{"formula": "chalcopyrite AgAlS2", "sg": "I-42d", "case": "Na substituting for Al, 10% Na", "xc": "RS-DDH", "remark": "doubtful: the k-mesh, or the interpolation on it, may be too coarse", "theoretical widest band gap in the vicinity of the Fermi level [eV]": 2.769, "theoretical gap between the highest occupied and lowest unoccupied levels [eV]": 0.325, "experiment": "undoped AgAlS2 (I-42d): band gap = 3.19 eV (single crystal, 300 K, thermoreflectance)"}